DFT results

[r2SCAN meta-GGA] tetragonal AcIr2Zn4(111) surface in P4_2/mnm, #136: electron work function = 3.5 eV
[DFT-LDA] hexagonal Ti10Ge3As3 in P-62m, #189: V/N = 15 A^3/atom
[r2SCAN meta-GGA] cubic SmRh in Pm-3m, #221: V/N = 21 A^3/atom; vs experimental value: volume = 20.78 Å³/atom (diffraction)
[r2SCAN meta-GGA] hexagonal Hg in P6/mmm, #191: ΔHf = 0.0 eV per atom
[GGA-PBEsol] orthorhombic La2Ni in Pnma, #62: modulus of rigidity = 14 GPa, Young's modulus E = 38 GPa
[r2SCAN meta-GGA] Mn4Fe3In2 in P-1: ΔHf = 0.1 eV per atom
[r2SCAN meta-GGA] monoclinic Ag5Ga2(010) surface in C2/c, #15: electron work function = 4.4 eV
[r2SCAN meta-GGA] Mn3Ge5Br16 in Cm, neutral Ge vacancy: M_tot(with vacancy) − M_tot(pristine) = 0.00 Bohr magnetons